Calculated properties

## rhombohedral Fe3GaMn3Si (R3m, no. 160)
DFT-PBE results
remark: doubtful
net magnetic moment μ: 0.51 Bohr magnetons per atom

## tetragonal ordered Hf0.75Ti0.25O2 (P-4m2, no. 115)
DFT (LDA) results
remark: doubtful
hole conductivity effective mass (directional harmonic mean): 1.693 m₀

## wurtzite AlSb (P63mc, no. 186), +1% (10-10) biaxial strain
HSE06@PBE results
computed bandgap energy: 1.47 eV
experiment: unstrained AlSb (F-43m): band gap = 1.63 eV (300 K, bulk)

## monoclinic Ge8Mo3Ti (Pm, no. 6), uniaxial strain ∥ [100]: -1%
PET-OMAD-S (machine-learned potential) results
E_strain: 0.991 meV atom⁻¹
longitudinal stress in uniaxial tension (+) or compression (−): -2.029 GPa

## monoclinic Al2GaInN4 (Pm, no. 6), under uniaxial strain of +1.5% in the [100] direction, other dimensions fixed
DFT-PBEsol results
average nearest-neighbor distance: 1.938 angstrom
shortest N–X distance (X in the first shell): 1.877 angstrom
d_max from N to its first coordination shell: 2.169 angstrom

## Bi2SeTe2, freestanding sheet
PBE+D3(BJ) results
remark: doubtful
E_vac − E_CBM: 4.90 eV

## rutile HfO2, +1.6% (001) biaxial strain
CHGNet 0.3.0 (machine-learned potential) results
mean atomic volume: 13.0 Å3/atom
experiment: unstrained HfO2 (P21/c): volume = 11.53 Å³/atom (diffraction)

## fluorite CaF2, under uniaxial strain of +1.5% in the [110] direction, other dimensions fixed
PET-OMAD-S (machine-learned potential) results
E_strain: 1.289 meV atom⁻¹
longitudinal stress in uniaxial tension (+) or compression (−): 2.043 GPa

## trigonal Ge2PbSe3 (P-3m1, no. 164)
DFT-r2SCAN results
lowest optical phonon frequency at Γ (imaginary shown as negative): -90.57 cm-1

## orthorhombic Ge2N4Si (Imma, no. 74)
DFT-PBE results
remark: doubtful
hole conductivity effective mass (directional harmonic mean): 0.891 m₀

## CaGa2As2 (R-3m), +2% uniaxial strain along [11-20], other dimensions held
PET-OMAD-S (machine-learned potential) results
lowest optical phonon frequency at Γ (imaginary shown as negative): 68.99 cm-1

## trigonal MoO9W2 (P-3m1, no. 164), uniaxial strain ∥ [0001]: -1.6%
HSE06@PBE results
computed bandgap energy: 1.93 eV

## monoclinic ordered Cd0.75Hg0.25Te (Pm, no. 6), under uniaxial strain of +3% in the [010] direction, other dimensions fixed
DFT-PBE results
longitudinal stress in uniaxial tension (+) or compression (−): 1.523 GPa

## rock-salt SnTe (Fm-3m, no. 225)
DFT-PBEsol results
mean atomic volume: 31.1 Å3/atom
experiment: volume = 31.11 Å³/atom (diffraction)

## orthorhombic AlIn2PSb2 (Imm2, no. 44)
DFT-PBEsol results
ΔEf: -0.12 eV/atom

## tetragonal AlGaMgSe4 (I-4, no. 82)
SevenNet-0 (machine-learned potential) results
elastic modulus C44: 25.13 GPa
Poisson's ratio from the Hill-averaged bulk and shear moduli: 0.276
longitudinal acoustic velocity (polycrystalline average): 3.826 km s⁻¹
isotropic aggregate VS: 2.127 km s⁻¹
θD^el: 237.7 K

## Al5BP6 (P3m1)
DFT-r2SCAN results
mean atomic volume: 19.1 Å3/atom

## orthorhombic O9Sn2Sr3Zr (Cmmm, no. 65)
rigid-ion Morse (force field) results
remark: without LO-TO splitting
highest Γ-point phonon frequency: 933 cm-1

## monoclinic O8Sn3V (P2, no. 3)
DFT-PBEsol results
density of electronic states g(E) within roughly 0.4 eV on either side of the Fermi level: 0.239 states/eV per atom
degree of spin polarisation around EF: 98.11 %
maximum local spin moment: 0.943 Bohr magnetons

## Li2MnV3O8 (R3m), on the lattice of Li2MnNb3O8
DFT-r2SCAN results
net magnetic moment μ: 0.57 Bohr magnetons per atom

## Cd4SSeTe2 (P3m1)
mBJ results
electron band mass: 0.19 m₀

## rhombohedral LiSbSe2 (R-3m, no. 166)
SevenNet-0 (machine-learned potential) results
elastic modulus C44: 16.55 GPa
Poisson's ratio from the Hill-averaged bulk and shear moduli: 0.307
longitudinal acoustic velocity (polycrystalline average): 3.460 km s⁻¹
isotropic aggregate VS: 1.827 km s⁻¹
θD^el: 212.0 K

## orthorhombic BiClSe (Pnma, no. 62), at 4.5 GPa
PBE0@PBE results
computed bandgap energy: 2.27 eV

## hexagonal HfSiTi (P63/mmc, no. 194)
PET-MAD-S 1.6 (machine-learned potential) results
K0: 127 GPa